Simulation summary

[r2SCAN+U] SrCoTaO5 (C2/c): calculated smallest direct band-gap energy E_g,dir = 1.64 eV, calculated band gap in the presence of spin-orbit coupling = 1.56 eV
[DFT-HSE06] Ag2SO4 (I-42m): calculated smallest direct band-gap energy E_g,dir = 3.66 eV, calculated band gap in the presence of spin-orbit coupling = 2.60 eV [measured: Ag2SO4 (orthorhombic, Fddd): band gap 3.86 eV (powder, 300 K, UV-vis-NIR diffuse reflectance)]